{"formula": "MgPtPdAg", "sg": "Pmmm", "case": "neutral Pt-on-Ag antisite, 32-atom cell, from the pure elements", "xc": "DFT-r2SCAN", "E_form [eV]": -0.3}
{"formula": "Mg3Rh2Zn4", "sg": "C2/m", "case": "(100) surface, 4.2 Å film", "xc": "BLYP", "remark": "doubtful: it includes the strain energy of another functional's geometry", "surface energy γ [J/m^2]": 1.2}
{"formula": "TaWSe₃Te", "sg": "No. 44", "case": "point defect Cuᵢ×, 24-atom cell", "xc": "rVV10", "near-Fermi-level density of states (DOS, window half-width ≈ 0.4 eV) [states/eV per atom]": 0.329}
{"formula": "chalcopyrite AgInTe₂", "case": "point defect Fe_In, 1 in 10", "xc": "mBEEF", "calculated largest energy gap near the Fermi level [eV]": 0.388, "calculated energy of the lowest unoccupied state relative to the highest occupied state [eV]": 0.388, "experiment": "undoped AgInTe2 (I-42d): band gap = 0.96 eV"}
{"formula": "Ti₄CrN₅", "sg": "No. 166", "case": "point defect V_Cr×, 40-atom cell, from the pure elements", "xc": "MACE-MPA-0 (machine-learned potential)", "E_form [eV]": 0.9}
{"formula": "BaPdP", "sg": "P213", "case": "neutral Pd-on-P antisite, 24-atom cell, from the pure elements", "xc": "PET-OMAD-S (machine-learned potential)", "E_form [eV]": 2.0}
{"formula": "CaLaRh₄In₂", "sg": "No. 187", "xc": "r2SCAN+SOC", "near-Fermi-level density of states (DOS, window half-width ≈ 0.4 eV) [states/eV per atom]": 0.648}
{"formula": "Fe5Co6Ge", "sg": "Immm", "xc": "DFT-r2SCAN", "magnetic moment [Bohr magnetons per atom]": 2.1}
{"formula": "CdZn₃S₃Se", "sg": "No. 8", "case": "(010) surface plane, 7.8 Å film", "xc": "N12-SX", "IP [eV]": 6.6}
{"formula": "AuSiAs", "sg": "No. 1", "case": "point defect P_Si (site 2 of 2), 1 in 12", "xc": "DFT-HSE06", "energy of substitution [eV]": 0.3}
{"formula": "RuNiAl₁₂", "sg": "No. 38", "case": "point defect V_Al× (next to 10 Al and 1 Ni), 42-atom cell", "xc": "v2-sregTM", "near-Fermi-level density of states (DOS, window half-width ≈ 0.4 eV) [states/eV per atom]": 0.369}
{"formula": "Sc₆SiSe₅", "sg": "No. 12", "case": "(010) surface plane, 5.7 Å film", "xc": "DFT-r2SCAN", "mean distance to the closest neighbouring atom [Å]": 2.628, "extent of the slab's atomic coordinates along the surface normal [Å]": 4.014, "minimum interatomic distance [Å]": 2.515}
{"formula": "Al4Zr2C5", "sg": "R-3m", "case": "Bi substituting for Al (site 1 of 2), 1 in 12", "xc": "DFT (LDA)", "near-Fermi-level density of states (DOS, window half-width ≈ 0.4 eV) [states/eV per atom]": 0.086}
{"formula": "TaPd₆Cu₅", "case": "(010)-oriented slab, about 12 Å thick ({110} on the underlying tetragonal axes)", "xc": "OFR2", "vacuum work function [eV]": 4.6}
{"formula": "ScSeCl", "sg": "No. 59", "case": "2D sheet, 1 layer", "xc": "rVV10", "electron affinity (EA) [eV]": 4.8}
{"formula": "Sc2CuGa2", "sg": "P4/mbm", "case": "neutral Ga-on-Sc antisite, 30-atom cell", "xc": "DFT-r2SCAN", "near-Fermi-level density of states (DOS, window half-width ≈ 0.4 eV) [states/eV per atom]": 0.570}
{"formula": "KNaWO₂F₄", "sg": "No. 129", "case": "point defect N_O (site 1 of 2), 25% N", "xc": "DFT-r2SCAN", "net magnetic moment of the simulation cell (spin only) [μB]": 1, "maximum local spin moment [μB]": 0.522}
{"formula": "AlAsSe3", "sg": "C2/m", "case": "neutral Al vacancy, 30-atom cell", "xc": "vdW-DF-C09", "remark": "doubtful", "net magnetic moment of the simulation cell (spin only) [μB]": 0.110, "maximum local spin moment [μB]": 0.028}
{"formula": "ZrTi₂Sn₂Se₁₀", "case": "2D sheet", "xc": "LAK", "electron affinity (EA) [eV]": 5.3}
{"formula": "YPt₃Ni₂", "sg": "No. 191", "case": "point defect V_Ni×, 36-atom cell, from the pure elements", "xc": "DFT-r2SCAN", "E_form [eV]": 0.7}
{"formula": "ZrHgS2", "sg": "C2/c", "xc": "HISS", "calculated band gap [eV]": 0.0}
{"formula": "InVO4", "sg": "Cmcm", "xc": "DFT-r2SCAN", "calculated band gap [eV]": 3.5}
{"formula": "InMnF3", "sg": "Ama2", "xc": "BEEF-vdW", "remark": "not the ground state; doubtful: it includes the strain energy of another functional's geometry", "formation enthalpy [eV/atom]": -2.2}
{"formula": "Co₃Pt₄Ni", "sg": "No. 139", "case": "(100) surface plane, 3.8 Å film", "xc": "DFT-HSE06", "near-Fermi-level density of states (DOS, window half-width ≈ 0.2 eV) [states/eV per atom]": 0.265, "degree of spin polarisation around EF [%]": -39.82, "maximum local spin moment [μB]": 2.566}